Computed values

Ga5N4 (R-3m) by r2SCAN+D3(BJ) → V/N 10.2 Å³/atom
AlNbW2 (P4_2/mmc) by DFT (r2SCAN) → V/N 15.9 Å³/atom
Sb2Se2Te (R-3m), -3% uniaxial strain along [11-20] by vdW-DF3-opt1 → V/N 28.0 Å³/atom; vs experiment: unstrained Sb2Se2Te (R3m): volume 28.79 Å³/atom (diffraction)
Zn3La2Sc (P4/mmm) by DFT (PBEsol) → V/N 22.4 Å³/atom